Calculated properties

With PBEsol, we obtain for zinc-blende AlAs [F-43m] a lattice constant a of 5.679 Å, a density of 3.695 g/cm³, a mean distance to the nearest neighbour of 2.459 Å, a shortest distance from As to its first shell of neighbours of 2.459 Å and a longest distance from As to its first shell of neighbours of 2.459 Å. As measured, it has a = 5.661 Å (zincblende, 298 K) and a density of 3.731 g/cm³ (cubic, single crystal). With rSCAN, we obtain for antifluorite Na$_{2}$Se (+3% [001] uniaxial strain) an energy relative to the unstrained cell of 2.901 meV/atom and a uniaxial stress, positive in tension of 1.306 GPa. Calculations on WAs [I4$_{1}$md] (same cell size and shape as NbAs) with PBEsol yield a density of states within about 0.2 eV of the Fermi level of 0.696 states/eV per atom and a mean Fermi velocity of 3.830 10⁵ m/s. Calculations on LaSF [P4/nmm] ((001)-plane biaxial strain: +3%) with LDA yield an energy relative to the unstrained cell of 15.33 meV/atom and a mean in-plane stress, positive in tension of 4.264 GPa. With PBEsol, we obtain for NbP [P-6m2] a density of states within about 0.2 eV of the Fermi level of 0.250 states/eV per atom, a mean Fermi velocity of 3.210 10⁵ m/s, a shear modulus (Hill average) of 120.5 GPa, a Young's modulus (Hill average) of 301.1 GPa, an elastic constant C11 of 280.3 GPa and an elastic constant C12 of 121.0 GPa. With PBEsol, we obtain for B2 InRh a density of states within about 0.2 eV of the Fermi level of 0.565 states/eV per atom and a mean Fermi velocity of 4.052 10⁵ m/s. Calculations on TiSiC$_{2}$ [P-4m2] ((110)-plane biaxial strain: -3%) with PBEsol yield a bulk modulus of 212 GPa. With PBE+D3(BJ), we obtain for lime (CaO) (under 5 GPa pressure) a volume of 13 Å³ per atom. Experimentally, CaO (Fm-3m) at ambient pressure has a volume of 13.92 Å³/atom (300 K, diffraction). Calculations on InTe [Fm-3m] with PW91 yield a density of states within about 0.2 eV of the Fermi level of 0.457 states/eV per atom and a mean Fermi velocity of 10.09 10⁵ m/s. With PET-OMAD-S (machine-learned potential), we obtain for BiMg$_{6}$As$_{3}$ [Cm] a transverse speed of sound in a polycrystal of 2.108 km/s and an elastic Debye temperature of 247.6 K. Calculations on D022 Al$_{3}$Ta ((110)-plane biaxial strain: -1.2%) with PBEsol yield a lowest optical phonon at the zone centre (negative if imaginary) of 168.8 cm⁻¹. With WC, we obtain for K$_{2}$CsSb [Fm-3m] an energy of formation of -0.4 eV per atom.